Formula  Space group  Case  Method  Remark  Result  measured
Ge5SiP6  Cm, no. 8  uniaxial strain ∥ [100]: +1.2%  PBE+D3(BJ)  -  V/N 19.8 Å3/atom  -
NaInO2  R-3m, no. 166  -  DFT-PBE  -  static dielectric constant κ 11.1  -
TiCr3N4  Pm-3m, no. 221  -  PET-OMat-S (machine-learned potential)  not the ground state  B0 253 GPa  -
GaAlSb2  Cm, no. 8  -  DFT-PBE  doubtful  longest Al bond length in the first coordination shell 2.901 angstrom  -
PbSnSeTe  P4/mmm  -1.5% biaxial strain in the (001) plane  SCAN  -  calculated electronic band gap 0.00 eV  -
CuAu-ordered Ga2AsSb  P-4m2, no. 115  -  DFT-PBEsol  -  V/N 25.6 Å3/atom  -
D03-ordered Fe3Al  -  -  DFT-PBEsol  -  V/N 11.5 Å3/atom  -
In2GaBi3  Imm2, no. 44  -  PET-MAD-S 1.6 (machine-learned potential)  -  lowest q = 0 optical phonon frequency ν_opt (minus sign if imaginary) 35.04 cm^-1  -
B2AsSb  R3m, no. 160  uniaxial strain ∥ [0001]: -2%  DFT-PBEsol  -  strain energy per atom 5.691 meV atom⁻¹; uniaxial normal stress (compression negative) -5.733 GPa  -
Zr3Mo3C4Si2  P-3m1  -  DFT-PBE  -  density 6.876 g/cc; mean nearest-neighbour distance 2.281 angstrom; unit cell dimension a 3.214 angstrom; unit cell dimension c 17.97 angstrom; mean first-shell distance ⟨R⟩ for the Zr site 2.293 angstrom  -
YNbO4  P-4m2, no. 115  at a pressure of 5 GPa  DFT-PBEsol  -  V/N 10.9 Å3/atom  YNbO4 (C2/c) at ambient pressure: volume 12.36 Å³/atom (diffraction)
Mo2Nb3C2N3  Amm2, no. 38  -  SevenNet-0 (machine-learned potential)  -  lowest q = 0 optical phonon frequency ν_opt (minus sign if imaginary) 72.65 cm^-1  -
ilmenite NaSbO3  R-3, no. 148  (0001) plane strained biaxially by +1%, remaining dimensions unchanged  PET-OMat-S (machine-learned potential)  -  strain energy per atom 2.310 meV atom⁻¹; average of the two in-plane principal stresses (tension taken as positive) 2.681 GPa  -
ScB5P6  Amm2, no. 38  -  PBE+D3(BJ)  -  V/N 15.5 Å3/atom  -
Sc2GaB3N6  Cm  -  optB88-vdW  -  V/N 10.3 Å3/atom  -
Zn2SSe  P3m1, no. 156  -  Stillinger-Weber (force field)  -  V/N 21.4 Å3/atom  -
Zr2TaNb2N5  Imm2  +3% uniaxial strain along [100]  DFT-r2SCAN  doubtful  strain energy per atom 9.226 meV atom⁻¹  -
rocksalt RbCl  Fm-3m, no. 225  -3% (001) biaxial strain  DFT-PBEsol  -  strain energy per atom 10.37 meV atom⁻¹; average of the two in-plane principal stresses (tension taken as positive) -1.641 GPa  -
Li6MgCl8  Fm-3m, no. 225  -2.25% (110) biaxial strain  DFT (LDA)  -  calculated electronic band gap 5.98 eV  -
MgGaAlSe4  I-4, no. 82  at a pressure of 4 GPa  DFT-r2SCAN  without LO-TO splitting  highest phonon wavenumber at q = 0 (without LO–TO splitting) 395 cm^-1  -
PdNi  P-6m2  -  DFT-PBEsol  -  unit cell dimension a 2.661 angstrom; unit cell dimension c 4.174 angstrom; density 10.71 g/cc; mean nearest-neighbour distance 2.591 angstrom; shortest bond length from Pd to its first coordination sphere 2.591 angstrom; longest Pd bond length in the first coordination shell 2.661 angstrom  -
Sc2GaAlN4  P4/mmm, no. 123  -  PET-OMAD-S (machine-learned potential)  -  V/N 10.2 Å3/atom  -
In3GaAs4  P3m1, no. 156  -  DFT-PBEsol  -  unit cell dimension a 4.219 angstrom; unit cell dimension c 13.91 angstrom; density 5.526 g/cc; mean nearest-neighbour distance 2.565 angstrom  -
CdMnSe2  Cm, no. 8  uniaxial strain ∥ [001]: +0.75%  DFT-PBEsol  -  magnetization M 0.00 μ_B/atom  -
BaSi  Cmcm, no. 63  -  DFT-r2SCAN  -  V/N 31.6 Å3/atom  volume 30.97 Å³/atom (diffraction)
NaGaOTe  R3m, no. 160  at a pressure of 2 GPa  DFT (LDA)  -  V/N 16.7 Å3/atom  -
Ti3Ta2Nb3C4  P3m1, no. 156  +1.2% (0001) biaxial strain  PET-OMAD-S (machine-learned potential)  -  strain energy per atom 4.586 meV atom⁻¹; average of the two in-plane principal stresses (tension taken as positive) 4.496 GPa  -
ferroelectric LiTaO3  R3c  -  DFT-PBE  -  unit cell dimension a 5.193 angstrom; unit cell dimension c 13.93 angstrom; density 7.226 g/cc; mean nearest-neighbour distance 1.956 angstrom  a = 5.143, c = 13.756 Å (single crystal), density 7450 kg/m³ (single crystal, trigonal 3m)
Cd2As2O7  C2/m, no. 12  with the lattice vectors of Cu2As2O7  DFT-HSE06  -  calculated smallest valence-to-conduction band gap at the same k-point 3.389 eV  -
CdI2-type PdTe2  -  at a pressure of 1 GPa  DFT-PBE  -  mean density of states in a window of roughly ±0.2 eV centred on EF 0.499 states/eV per atom  -
galena (PbS)  Fm-3m, no. 225  -  DFT-HSE06  -  calculated electronic band gap 0.95 eV  band gap 0.4 eV (galena)
In2Ga2S2TeSe  P3  -  PET-MAD-S 1.6+D3(BJ) (machine-learned potential)  -  arithmetic mean of the Voigt and Reuss shear moduli 13.33 GPa; Hill-averaged Young's modulus 33.82 GPa; max. Γ phonon freq. (computed cell) 331.9 cm^-1; relative energy E_rel (reference: P31m ordering) 0.036 meV atom⁻¹  -